Simulation summary

## Ba2Mg6Ge3 in P-62m
r²SCAN results
bulk modulus: 42 GPa

## V2SiO5 in I41/amd
r²SCAN results
shear modulus: 72 GPa
Young's modulus: 194 GPa

## intermetallic TaRu₇ in P6̄m2, (0001) face
the study of adsorption in the RPA (on RPBE's orbitals and structures) results
energy of CO on one atom less that at its best other site, in the RPA: -0.11 eV

## Y₄BS₃ in R3̄m
r²SCAN+rVV10 results
mean surface energy of the equilibrium shape: 0.95 J/m²
share of the equilibrium shape on its main form of face: 71 %
flatness of the equilibrium shape: 1
elongation of the equilibrium shape: 1.3
sphericity of the equilibrium shape: 0.86
formation energy of a 5 nm particle: -1.638 eV per atom

## α-plumbous oxide in P4/nmm, (001) face
r²SCAN+rVV10 results
semilocal electron affinity: 2.86 eV
semilocal ionisation energy: 4.31 eV

## Zr3C2N in P-3m1, (10-13) surface
r²SCAN results
work function: 3.30 eV

## PtC₈S₄F₁₂ in P2₁/c
HSE06 results
calculated band gap: 1.50 eV

## intermetallic Cu₉Au₅ in C2/m, (010) face
r²SCAN results
work function: 4.73 eV

## strontium bismuth zirconium oxide (SrBiZr₇O₁₆) in P1
r²SCAN results
density: 6.12 g/cm³
energy above competing phases: 78 meV/atom
cohesive energy: 7.00 eV/atom

## CuFeO₅P in Pnma, (001) face
r²SCAN+U results
ionization potential: 7.04 eV

## rubidium bismuth selenide (Rb₂Bi₄Se₇) in P2₁/m
HSE06 results
calculated least direct gap: 1.21 eV
calculated band gap with spin-orbit coupling: 0.65 eV

## B2 ZnSc
r²SCAN+rVV10 results
formation energy: -0.41 eV/atom
expt.: formation enthalpy -83 kJ/mol, or -0.4301 eV/atom (298 K, high-temperature direct synthesis calorimetry)